Computed values

When Ba4CoO5 (P4/nmm) is calculated with r2SCAN, the volume per atom is 18.8 Å³ per atom.
When NaCd4As3 (R-3m, #166) is calculated with HSE06, the volume per atom is 24.8 Å³ per atom. Experiment gives NaCd4As3 (R-3m) a volume of 24.12 Å³/atom (200 K, diffraction).
We ran r²SCAN with spin-orbit coupling on Tl2Hg3S4 (P1, #1) and found that its electronic band gap Eg at the r²SCAN+SOC level is 0.95 eV. Measurements on Tl2Hg3S4 (C2/c) find an optical gap of 2.05 eV (at an unstated temperature).
When CdNiF5 (C2/c) is calculated with r²SCAN+U, the maximum local magnetic moment is 0.93 Bohr magnetons, the magnetization is 0.00 T and the lowest energy among non-FM spin configurations, referenced to FM is -34 meV per magnetic atom.
When HfMnH7 (R3m, #160) is calculated with PBE, the enthalpy of formation is -0.15 eV per atom.
We ran HSE06 on CaMnS2 (R-3m) and found that its band gap narrowing due to parallel spin alignment (HSE06) is 0.86 eV and its HSE06 band gap Eg for ferromagnetic ordering is 2.17 eV.
We ran r2SCAN on BaLuF5 (C2/c) and found that its magnetic moment per atom is 0.00 Bohr magnetons per atom.
When caesium auride (P6_3/mmc, #194) is calculated with r²SCAN+rVV10, the magnetic moment per atom is 0.00 Bohr magnetons per atom.